DFT results

- In3P2As (space group P3m1), -0.5% biaxial strain in the (0001) plane: PBEsol volume 26.1 Å³/atom
- CrAlHfN3 (space group I4mm): PBEsol volume 9.6 Å³/atom
- MgPbO3 (space group R3c): PBE volume 12.6 Å³/atom
- h-BN (space group P63/mmc), +1.5% uniaxial strain along [1-100]: rev-vdW-DF2 volume 9.1 Å³/atom; vs measured: unstrained BN (P63/mmc): volume = 9.04 Å³/atom (diffraction)
- GeSiO4 (space group I-4): MACE-MPA-0+D3(BJ) (machine-learned potential) volume 15.4 Å³/atom
- L10 PtFe: SevenNet-l3i5 (machine-learned potential) (remark: not the ground state) volume 14.1 Å³/atom; vs measured: volume = 13.80 Å³/atom (diffraction)
- Na3RbF4 (space group Cmmm): PBE volume 15.7 Å³/atom
- columbite titanium dioxide, biaxial ε∥ = +1.5%, (100) plane: MACE-MPA-0 (machine-learned potential) volume 10.7 Å³/atom; vs measured: unstrained TiO2 (P42/mnm): volume = 10.41 Å³/atom (diffraction)
- PbSnI4 (space group R-3m), biaxial ε∥ = +0.5%, (0001) plane: optB88-vdW volume 44.0 Å³/atom
- GeSb2Se4 (space group I-4m2): LDA volume 24.9 Å³/atom
- HfZr3O8 (space group Pm-3m): r2SCAN volume 10.9 Å³/atom
- NiAs-type titanium monosulfide: MACE-MPA-0 (machine-learned potential) volume 14.8 Å³/atom; vs measured: volume = 15.18 Å³/atom (diffraction)
- Pb2HfNbO6 (space group I4mm): MACE-MPA-0 (machine-learned potential) volume 14.5 Å³/atom
- lanthanum aluminum germanide (space group I41md): revTPSS volume 23.0 Å³/atom; vs measured: volume = 23.23 Å³/atom (diffraction)
- NaNbS2 (space group P63/mmc), -1.5% biaxial strain in the (10-10) plane: PET-OMAD-S (machine-learned potential) volume 17.2 Å³/atom; vs measured: unstrained NaNbS2 (P63/mmc): volume = 17.81 Å³/atom (diffraction)
- Sc5Al3N8 (space group R-3m), at 12 GPa: PET-MAD-S 1.6 (machine-learned potential) volume 9.6 Å³/atom
- Tm4FeS6Se (space group Cm): PBE volume 21.3 Å³/atom
- AlB4As5 (space group Fmm2): PBE+D3(BJ) volume 16.1 Å³/atom
- Cd3Zn3S5Se (space group Cm): Stillinger-Weber (force field) volume 22.8 Å³/atom
- gamma-copper(I) iodide (space group F-43m), biaxial ε∥ = +2%, (111) plane: PBE volume 29.2 Å³/atom; vs measured: unstrained CuI (F-43m): volume = 27.74 Å³/atom (diffraction)
- PbCdS2 (space group P4/mmm): MACE-MPA-0 (machine-learned potential) volume 24.1 Å³/atom
- W2CuAl5 (space group P4/mmm): EAM (force field) volume 16.2 Å³/atom
- NbW2MoS8 (space group Pmm2), biaxial ε∥ = -1%, (010) plane: GFN1-xTB (tight binding) volume 16.7 Å³/atom
- LaBiAl2O6 (space group I-42m), biaxial ε∥ = +2.4%, (001) plane: MACE-MPA-0 (machine-learned potential) volume 11.5 Å³/atom